| Compound | Space group | Case | Theory | Theoretical VBM–CBM gap [eV] | lab value |
|---|---|---|---|---|---|
| CsAgCl2 | P4/nmm | (100) surface, 7.4 Å film | HSEsol | 3.70 | bulk CsAgCl2 (Cmcm): optical gap = 4.17 eV (powder, UV-vis spectrum) |
| orthorhombic La2 Ni1 Y1 | Pnma, orthorhombic | - | hybrid DFT (HSE06) | 0.00 | - |
| LaLuCr2CSi2 | Cmcm | - | OFR2 | 0.00 | - |
| tetragonal Ge1 Sn4 Te5(100) | I4, tetragonal | 14.7 Å film | hybrid DFT (HSE06) | 0.90 | - |
| monoclinic Mg6 S5 Se1(010) | C2/m, monoclinic | 16.6 Å film | DFT (PBEsol) | 1.63 | - |
| orthorhombic O5 Ru1 W1(100) | Pmma, orthorhombic | 7.7 Å film | hybrid DFT (HSE06) | 0.00 | - |
| RbLiCl2 | Cmcm | (100) surface, 6.1 Å film | hybrid DFT (HSE06) | 5.60 | - |
| VIrAl2 | Fm-3m | (110) surface, 8.5 Å film | HLE17 | 0.00 | - |